When aluminate sodalite Cd4Al6O12S (temperature: 300) is calculated with r²SCAN, the relative weight of four-phonon processes in the scattering of heat-conducting phonons at 300 K (r2SCAN Boltzmann transport) is 8 %.
When LiAsP2O7 (P21/c, no. 14) is calculated with r²SCAN, the total magnetic moment per atom is 0.00 Bohr magnetons per atom.
We ran r²SCAN on SrTeO3 (R3c, no. 161) and found that its ΔH_f is -2.03 eV atom⁻¹.
We ran r²SCAN on LiPtSb (F-43m) and found that its ρ(300 K) is 12.4 uOhm cm.
When ScTe2 (P-3m1, no. 164) is calculated with r2SCAN+rVV10, the average volume per atom is 30.2 Å^3/atom.
When NaAg2CoF6 (Fm-3m, no. 225) is calculated with r2SCAN+U, the total magnetic moment per atom is 0.00 Bohr magnetons per atom.
When Be2Al2S5 (P1, no. 1) is calculated with r²SCAN, the D_calc is 2.35 g/cm3, the decomposition energy (negative if stable) is 30 meV atom⁻¹ and the crystal binding energy relative to isolated atoms is 4.50 eV atom⁻¹.
In experiments on Cs2SnI2Cl2 (I4/mmm), the optical gap is 2.62 eV. We ran HSE06 on Ruddlesden–Popper Cs2SnI2Cl2 and found that its calculated VBM–CBM gap is 2.02 eV.
We ran r2SCAN, from the optical spectrum on Nb2CSb2 (R-3m, no. 166) and found that its free-carrier plasma energy is 4.97 eV.
We ran r2SCAN, of the electrons alone, at long wavelengths on Zn2ScSbO6 (R3, no. 146) and found that its refraction index is 2.056 and its optical anisotropy Δn is 0.033.
We ran r2SCAN+rVV10 on Lu4PbC2Sb (P-6m2, no. 187) and found that its D_calc is 10.75 g/cm3, its decomposition energy (negative if stable) is 13 meV atom⁻¹, its crystal binding energy relative to isolated atoms is 5.75 eV atom⁻¹ and its N(E_F) is 0.31 per eV per atom.
When Li11Si6As5Te22 (C2, no. 5) is calculated with r2SCAN+rVV10, the D_calc is 4.87 g/cm3, the decomposition energy (negative if stable) is 38 meV atom⁻¹ and the crystal binding energy relative to isolated atoms is 3.11 eV atom⁻¹.